We ran rVV10 on face-centered cubic Rn and found that its calculated direct gap Eg,dir is 4.304 eV. When SiC2N4 (Pn-3m, cubic) is calculated with DFT (PBEsol), the calculated direct gap Eg,dir is 4.231 eV. When C18H12F4 (P-1) is calculated with HSE06+D3, the calculated direct gap Eg,dir is 2.328 eV. We ran evGW@r²SCAN on ZnSnAsP (I212121) (+3.6% uniaxial strain along [100]) and found that its calculated direct gap Eg,dir is 1.002 eV. We ran HSE06+D3(BJ) on Bi2Ge3O9 (P63/m, hexagonal) ((11-20) biaxial strain, ε = -1.2%) and found that its calculated direct gap Eg,dir is 4.454 eV. When Zn2PbMg2Te5 (R3m, rhombohedral) is calculated with MGGAC, the calculated direct gap Eg,dir is 1.813 eV. When Mg3Zn2STe4 (R3m) (on the lattice of Cd3Zn2STe4) is calculated with HISS, the calculated direct gap Eg,dir is 1.984 eV. We ran optB88-vdW on PbIn2Cl2Br2 (C2/m, monoclinic) ((001) biaxial strain, ε = +1.2%) and found that its calculated direct gap Eg,dir is 1.817 eV. When C28H20N2O2S2 (P21/c, monoclinic) (at 2 gigapascals) is calculated with optB88-vdW, the calculated direct gap Eg,dir is 1.247 eV. We ran HSE06+D3(BJ) on Ga4In2SeS5 (Cm, monoclinic) (strained +1.8% in shear between [010] and [100]) and found that its calculated direct gap Eg,dir is 1.979 eV. When 27H-SiC (P3m1) is calculated with r²SCAN+D3(BJ)-ATM, the calculated direct gap Eg,dir is 3.495 eV. Experimentally, SiC (3C, F-43m) has a smallest direct gap of 6.0 eV (298 K). We ran revPBE0 on bcc Ar (Im-3m, cubic) and found that its calculated direct gap Eg,dir is 11.21 eV. Experiment gives Ar (Fm-3m) a band gap of 14.16 eV (limit of the j=3/2 exciton series). When Rb3KCd2Pb2 (Pm) is calculated with hybrid DFT (HSE06), the calculated direct gap Eg,dir is 0.704 eV. When Sc2Te3 (Fddd, orthorhombic) is calculated with hybrid DFT (HSE06), the calculated direct gap Eg,dir is 0.682 eV. When SbGa3Se4Te2 (Cm, monoclinic) is calculated with DFT (PBEsol), the calculated direct gap Eg,dir is 0.997 eV. When Pb5Se4Te (P-6m2, hexagonal) is calculated with hybrid DFT (HSE06), the calculated direct gap Eg,dir is 1.225 eV.